Compound, Space group, System, Method, Remark, Result, measured
monoclinic PdCoSb4, No. 14, -, PBEsol, -, N(E) within ~0.4 eV of EF 0.504 states/eV per atom, -
MoPt, P4/mmm, -, r2SCAN+SOC, -, computed energy gap 0.00 eV, -
TiW8, I4/mmm, "(110) surface, 13.4 Å film", v2-sregTM, -, N(E) within ~0.2 eV of EF 0.478 states/eV per atom, -
Cu2ZnGeTe4, I-4, "Cr substituting for Ge, 1 in 4", PBEsol, -, substitution energy E_sub 0.82 eV, -
Cr2Ti3CN4, R3m, "V substituting for Ti (site 3 of 3), 1 in 12", r²SCAN, doubtful, N(E) within ~0.4 eV of EF 0.332 states/eV per atom; degree of spin polarisation around EF -6.10 %; M_tot per cell 18.3 μB; max. atomic spin moment ms 2.456 μB, -
monoclinic In2Se, No. 12, "Pb_In center (next to 4 In and 2 Se), 1 out of 16", HSE03, -, N(E) within ~0.4 eV of EF 0.207 states/eV per atom, -
hexagonal Zr2Cr3Si, No. 194, -, LDA, -, N(E) within ~0.4 eV of EF 0.912 states/eV per atom, -
Pt3Ni, Pmmm, "Cu substituting for Ni, 1 in 8", PBEsol, -, N(E) within ~0.4 eV of EF 1.546 states/eV per atom; degree of spin polarisation around EF -14.35 %; M_tot per cell 6.857 μB; max. atomic spin moment ms 0.554 μB, -
orthorhombic GdNiO3, No. 62, -, HISS, -, magnetic moment per atom 1.60 μB/atom, "saturation moment per atom 1.5 μB (powder, in a saturating field, 2 K, magnetization to 14 T)"
Ca3IrAl3Si2, -, "(10-10) film, about 12 Å thick (on the ordered crystal's own axes), with Mg for the outermost Ca", r²SCAN, -, N(E) within ~0.2 eV of EF 0.450 states/eV per atom, -
rhombohedral NaBa3RuO6, No. 167, "Co_Ru center, 1 out of 4", HSE06, not the ground state, a 10.07 Å; unit-cell edge length c 11.84 Å; ⟨d⟩ from the doped site to its 6 NNs 1.896 Å; relative change in volume per atom -0.967 %, -
tetragonal MgTi2O4, No. 141, -, SCAN+rVV10, -, N(E) within ~0.4 eV of EF 0.579 states/eV per atom, -